Computed values

When a sheet of Ga3TeSe2 (space group Cm, no. 8) (1 layer thick) is calculated with PBE0@PBE, the ionization energy is 6.4 eV. When LiNbO3-type InFeO3 (space group R3c) is calculated with r²SCAN (remark: not the ground state), the density of states within about 0.4 eV of the Fermi energy is 0.025 states/eV per atom, the near-E_F spin polarization is -53.42 % and the largest single-site spin moment (m_max) is 4.143 Bohr magnetons. We ran HSE06@PBE on a sheet of Li3AlGa2S6 (space group C2, no. 5) (layer count 3) and found that its theoretical min. direct gap is 3.175 eV. We ran PBE+D3(BJ) on the V(Se)⁰ defect in CuGaSSe (space group I212121, no. 24) (32-atom simulation cell) and found that its theoretical max. energy gap near E_F is 0.410 eV and its theoretical HOMO-LUMO energy gap ΔE_HL is 0.410 eV. Experiment gives undoped CuGaSSe (I-42d) a band gap of 2.08 eV (experimental value quoted from Samanta). We ran SevenNet-0 (machine-learned potential) on YGaO3 (space group R-3c, no. 167) and found that its formation energy is -2.7 eV/atom. When Cu2WP2Cl2 (space group Fmm2) is calculated with r²SCAN+SOC (remark: doubtful: it includes the strain energy of another functional's geometry), the formation energy is -0.2 eV/atom. When LaAuGe(11-20) (space group P63mc, no. 186) (9.0 Å slab) is calculated with PBEsol (remark: doubtful), the density of states within about 0.2 eV of the Fermi energy is 0.301 states/eV per atom. We ran HSEsol on HfZrO4 (space group Cmmm) and found that its theoretical max. energy gap near E_F is 5.189 eV and its theoretical HOMO-LUMO energy gap ΔE_HL is 5.189 eV.